First-principles data

Pd2Pt2Cu (space group Cmcm) / SevenNet-0 (machine-learned potential) / formation energy per atom -0.05 eV per atom
Ca2SnSiP4 (space group I-4) / SOGGA11 (remark: doubtful: it relaxed to a cell whose proportions differ from the given one's by over 8%) / electron effective mass 2.87 m0
Cu2In2SiGeSe8 (space group C2) / LDA (remark: doubtful: it includes the strain energy of another functional's geometry) / formation energy per atom -0.35 eV per atom
FeGaAl (space group I4mm) / WC / calculated bandgap 0.00 eV
Ni9PdSn2 (space group P4/mmm) / MACE-MPA-0 (machine-learned potential) / lowest zone-center optical phonon frequency (negative if imaginary) 87.88 1/cm
Ba3Ta2O3S4 (space group P6_3) / r2SCAN / cell volume per atom 23.3 Å³ per atom
NiSb2O6 (space group Cmmm) / v2-sregTM / DOS within ~0.4 eV of EF 0.147 states/eV per atom / spin polarization near the Fermi level -27.40 % / maximum spin magnetic moment on a single atom 1.657 μB; vs expt.: NiSb2O6 (P42/mnm): ordered moment 1.6 μB (for Ni, 1.5 K, neutron powder diffraction)
MnGe4S5 (space group I4), opposite spins on successive (001) layers / HSE06 / net magnetic moment μ 0.00 μ_B/atom